formula, space group, system, functional, volume [Å³/atom], lab value
Ta2Pd3, #69, -, DFT (r2SCAN), 15.9, -
CuHg2GaTe4, #82, -, DFT (LDA), 29.9, -
K2AuCuTe2, #187, -, DFT (r2SCAN), 30.3, -
PdNi2AgSn2, #65, -, HSE03, 17.9, -
Zr3TaN, Pm-3m, -, r2SCAN+SOC, 18.1, -
Na2HfBrI5, #107, -, DFT (PBEsol), 42.7, -
zinc-blende MgSe, F-43m, -, vdW-DF, 28.2, -
MoPt2, #71, -1.6% (100) biaxial strain, PET-OMat-S (machine-learned potential), 15.1, unstrained MoPt2 (Immm): volume 15.06 Å³/atom (diffraction)
MnRhBi, #216, -, DFT (PBEsol), 19.5, -
CaFeO2, P4/mmm, -, optB88-vdW+U, 12.5, volume 12.69 Å³/atom (diffraction)
NbAu5, #10, -, DFT (r2SCAN), 17.6, -
W3VGeSi7, #99, -, DFT (r2SCAN), 13.4, -
K2NaLiZn2Se4, #21, -, WC, 23.9, -
CsGaC2S6, #148, -, PET-OMat-S (machine-learned potential), 25.7, -
tetragonal yttrium niobate, -, -, DFT (PBEsol), 12.1, YNbO4 (C2/c): volume 12.22 Å³/atom (diffraction)
AgInCl4, #82, pressurized to 3 GPa, DFT (LDA), 22.6, -
Ta4MoPd, #123, -, DFT (r2SCAN), 17.1, -
calcite calcium carbonate, #167, -, DFT (r2SCAN), 12.3, "volume 12.29 Å³/atom (298 K, diffraction)"
NbVIr2O8, Immm, -, DFT (PBEsol), 10.7, -
RhPS, #198, -, DFT (PBEsol), 14.8, -
SrCaO2, #62, -, DFT (PBEsol), 15.5, -
CdAgCu, #107, -, DFT (PBEsol), 15.8, -
Ag2Cu3Al2, #12, -3% uniaxial strain parallel to [001], vdW-DF, 15.3, -
Mg2Pb3S5, #166, -, PBEsol0, 22.2, -
Ta2Nb2AsP3, #8, -, r2SCAN+SOC, 16.2, -
HfZrTiS6, #146, -, rVV10, 21.8, -
ZrN, P-62m, -, r2SCAN-L, 13.2, ZrN (Fm-3m): volume 11.99 Å³/atom (diffraction)
Ti3S3SeTe2, #157, -, rev-vdW-DF2, 22.5, -
WMo2S4Te2, #8, -1% uniaxial strain parallel to [010], PET-OMat-S+D3(BJ) (machine-learned potential), 19.6, -
Na3Ag2AuC6, C2/m, -, r2SCAN+SOC, 18.2, -
Nb3Se2, #139, -, r2SCAN+rVV10, 19.6, -
Ba2ScTiO6, #225, -, OFR2, 13.4, -